First-principles data

At the r2SCAN+D3(BJ) level, ordered Cd0.5Hg0.5Cl2 [P-4m2] (remark: doubtful) shows a directionally averaged hole effective mass (harmonic mean) of 1.009 mₑ. According to MEAM (force field), NiCo2Mn [Pmma] has a K_0 of 190 GPa. In experiments on KPO3 (Pnma) at ambient pressure, the volume is 17.11 Å³/atom (diffraction). At the MACE-MPA-0 (machine-learned potential) level, potassium metaphosphate [R3m] (pressurized to 2 GPa) shows a mean atomic volume of 17 Å³ per atom. At the DFT (r2SCAN) level, Al3ScO6 [Cm] (remark: doubtful) shows a m_e* of 1.70 mₑ. Experimentally, Ge0.25Si0.75 (diamond-type random alloy, Fd-3m) has a highest zone-centre phonon of 502 cm⁻¹ (film, 300 K, Raman scattering). At the GFN1-xTB (tight binding) level, ordered Ge0.25Si0.75 [P-4m2] (+1.5% biaxial strain parallel to (100)) (remark: without LO-TO splitting) shows a highest phonon wavenumber at q = 0 (without LO–TO splitting) of 425 cm-1. At the SCAN level, a 2D slab of WSSe (in-plane strain: +1%, biaxial) (remark: doubtful) shows an ionization energy of 6.0 eV. According to hybrid DFT (HSE06), Cd2SSe [P3m1] (+3% uniaxial strain along [0001]) has a computed bandgap energy of 1.2 eV. According to PET-OMat-S (machine-learned potential), Si4Ge3Sn [Pm] (+2% biaxial strain in the (001) plane, other dimensions held) has an energy relative to the unstrained structure of 9.172 meV atom⁻¹ and a ⟨σ_∥⟩ (tension positive) of 3.012 GPa. According to DFT (PBE), SnAl2Ga2O8 [C2/m] (+3% uniaxial deformation along [001], cell otherwise fixed) has an average nearest-neighbor distance of 1.907 Å, a shortest bond length from Sn to its first coordination sphere of 2.083 Å and a maximum first-shell Sn–neighbour separation r_max of 2.104 Å. According to SevenNet-0 (machine-learned potential), MoCoCu2 [Amm2] has a K_0 of 182 GPa. According to DFT (PBEsol), PtNi [R-3m] has a lattice constant a of 2.679 Å, a cell length c of 12.55 Å, a volumetric mass density of 16.20 g/cc, an average nearest-neighbor distance of 2.602 Å and a shortest distance between platinum and a neighbouring atom of 2.602 Å. According to DFT-LDA, Hf2SiC [P4/mmm] has a D(E) averaged from about 0.2 eV below to about 0.2 eV above E_F of 0.169 states/eV per atom and an average Fermi velocity of 4.475 10⁵ m/s.